| Compound | Symmetry | Case | Functional | Remark | Computed band-gap energy [eV] | observed |
|---|---|---|---|---|---|---|
| SnSiO4 | F-43m | - | GW (G₀W₀@PBE) | - | 5.9 | - |
| tetragonal Fe2 Ni1 Pt1 | P4/mmm, no. 123 | - | PBEsol | - | 0.0 | - |
| Zr2Ni2ZnGe | Amm2 | - | PBEsol | - | 0.0 | - |
| trigonal Ga2 In1 O6 Sc1 | P-3m1, no. 164 | - | HSE06 | - | 3.8 | - |
| tetragonal ordered SrZr0.5Ti0.5O3 | P4mm, no. 99 | - | HSE06 | - | 3.4 | - |
| tetragonal ordered CdSe0.4Te0.6 | I-4m2, no. 119 | at a pressure of 4 GPa | HSE06 | - | 1.5 | CdSe0.4Te0.6 (alloy) at ambient pressure: band gap 1.32 eV (minimum of gap versus composition) |
| WMoN2 | Pmm2 | +1.5% uniaxial strain along [100], other dimensions held | WC | - | 0.0 | - |
| monoclinic Co2 Mg1 S2 Sn2 | C2/m, no. 12 | (001)-plane biaxial strain: -3% | PBE | - | 0.0 | - |
| cubic Cu1 Ge1 Li2 | F-43m, no. 216 | - | WC | - | 0.0 | - |
| tetragonal Br2 Cl1 Cs1 Sc1 | P4/mmm, no. 123 | - | rev-vdW-DF2 | - | 0.0 | - |
| 8H-ZnS | - | - | PBEsol | - | 2.1 | band gap 3.83 eV (8H) |
| tetragonal ordered AuAl1.25Ga0.75 | P-42m, no. 111 | P-42m configuration, 58% heteroatomic pairs | SCAN | - | 0.0 | - |
| hexagonal Be3 In1 P1 Sb2 | P-6m2, no. 187 | - | revPBE | - | 0.0 | - |
| orthorhombic Cu1 O1 S1 Sr1 | Pmmm, no. 47 | - | revPBE | - | 0.0 | - |
| trigonal As2 In3 P1 | P3m1, no. 156 | - | B3LYP | - | 0.7 | As2 In3 P1 (alloy, F-43m): band gap 0.7 eV (0 K, transmission edge and photoluminescence) |
| cubic PbTiO3 | Pm-3m | - | revPBE | - | 1.7 | - |
| monoclinic Co1 Pd2 Ru1 Si8 | P2/m, no. 10 | at a pressure of 2.5 GPa | WC | - | 0.0 | - |
| orthorhombic O2 Si1 | Pna2_1, no. 33 | uniaxially strained by +1.6% along [001], zero transverse strain | HSE06@PBE | - | 7.5 | unstrained O2 Si1 (amorphous, fused silica): band gap 9.0 eV (298 K) |
| cubic ZnIn2S4 | Fd-3m, no. 227 | - | HSE06@PBE | - | 2.4 | band gap 2.4 eV (spinel, 80 K, photoluminescence and resonant Raman) |
| hexagonal H2 La1 Ni1 Sn1 | P6_3/mmc, no. 194 | +3% [0001] uniaxial strain | r2SCAN | - | 0.0 | - |
| InGa4As2Sb3 | I-4m2 | +0.8% biaxial strain in the (001) plane | r2SCAN | doubtful: the gap is so narrow that the bands may be crossed or inverted | 0.1 | - |
| Cr4AlSnC2 | P-6m2 | - | LDA | - | 0.0 | - |
| cubic Cs1 Ge1 I6 Rb1 | F-43m, no. 216 | - | HSE03 | - | 0.0 | - |
| tetragonal SrHfO3 | I4/mcm | - | HSEsol | - | 5.7 | SrHfO3 (cubic perovskite, Pm-3m): band gap 6.1 eV |
| tetragonal ordered Cs0.5Na0.5PbBr3 | P4/mmm, no. 123 | at a pressure of 1 GPa | HSEsol | - | 2.0 | - |
| orthorhombic O7 Sc3 Ta1 | C222_1, no. 20 | - | PBEsol | - | 3.4 | - |
| Cd2LiGe | F-43m | on the lattice of Mg2LiGe | MS2 | - | 0.0 | - |
| monoclinic Hf1 O5 Ti2 | Cm, no. 8 | (001)-plane biaxial strain: +2.4% | PBEsol | - | 0.0 | - |
| trigonal Se1 Te1 W1 | P-3m1, no. 164 | - | PBE | - | 0.5 | - |
| tetragonal Bi2 Ge1 Te4 | I-4m2, no. 119 | - | PBE0 | doubtful: the step to a band edge, which was taken from another method's bands, may not hold here | 0.9 | Bi2 Ge1 Te4 (R-3m): band gap 0.2 eV (0 K) |
| tetragonal ordered Li3OCl0.5Br0.5 | P4/mmm, no. 123 | +2.4% [001] uniaxial strain | LDA | - | 4.3 | - |
| monoclinic I3 P3 Sb4 | Pm, no. 6 | at a pressure of 1 GPa | r2SCAN | - | 0.0 | - |